Calculated properties

Calculations on TaPt (Pmma) with PET-OMat-S (machine-learned potential) yield a lowest zone-center optical phonon frequency (negative if imaginary) of 62.17 1/cm. Calculations on AlRh2Fe (No. 123) (parallel (FM) spin order) with DFT-LDA yield a density of states N(E) averaged over approximately EF ± 0.4 eV of 0.673 states/eV per atom, a spin polarisation near the Fermi level of -64.27 % and a maximum atom-resolved spin moment of 3.104 Bohr magnetons. Calculations on alpha-silver gallium oxide (No. 166) (-0.8% uniaxial deformation along [0001]) with WC yield an electron effective mass of 0.32 m_e. With r²SCAN, we obtain for Al4CuTi5 (No. 123) a density of states N(E) averaged over approximately EF ± 0.2 eV of 0.788 states/eV per atom. Calculations on VSiSe (P4/nmm) with rev-vdW-DF2 yield a V/N of 16.6 Å³ per atom. Calculations on GaZn2La4 (No. 166) with HSE yield a compression modulus of 38 GPa. Calculations on Cu4CrTe3Se (Cm) with HSE yield a maximum atom-resolved spin moment of 3.456 Bohr magnetons. With MACE-MPA-0 (machine-learned potential), we obtain for Ru3Ge (No. 194) a Hill-averaged shear modulus GH of 58.97 GPa, a VRH Young's modulus of 165.0 GPa, an elastic constant C11 of 363.9 GPa, an elastic constant C12 of 233.3 GPa, an elastic constant C13 of 212.3 GPa and an elastic constant C33 of 417.1 GPa. Measurements on unstrained K2TeBr6 (P21/c) find an optical gap of 2.17 eV (optical). Calculations on cubic potassium hexabromotellurate (No. 225) (-3% uniaxial deformation along [001]) with GGA-PBEsol yield a computed bandgap energy of 1.64 eV. With HSE06+D3, we obtain for C30H18 (C2/c) (at 8 GPa) a computed min. direct gap of 1.296 eV. With GGA-PBEsol, we obtain for La2Mn17 (R-3m) (remark: doubtful; without LO-TO splitting) a highest phonon wavenumber at q = 0 (without LO–TO splitting) of 329 1/cm. With PET-OMat-S (machine-learned potential), we obtain for AlCoRuW (No. 47) a lowest zone-center optical phonon frequency (negative if imaginary) of 72.35 1/cm. Calculations on Ag2Zn2AlGaS6 (P1) with HSE yield a computed bandgap energy of 2.13 eV. Calculations on Mg3Pb2S4Se (No. 160) with r²SCAN yield an electron effective mass of 0.81 m_e. Calculations on In2Ga2BAs5 (R3m) (-1.5% biaxial strain in the (0001) plane) with r²SCAN yield a cell parameter a of 3.961 Å, a c of 50.17 Å, a crystallographic density Dx of 5.512 g/cm3, a ⟨dNN⟩ of 2.373 Å, a d_min(As–first shell) of 2.054 Å and a longest As bond length in the first coordination shell of 2.631 Å. Calculations on Al3AuIn3Ge2 (No. 189) (ε_biax = +2.4% in the (10-10) plane, all other strains zero) with MS1 yield a density of states N(E) averaged over approximately EF ± 0.2 eV of 0.391 states/eV per atom.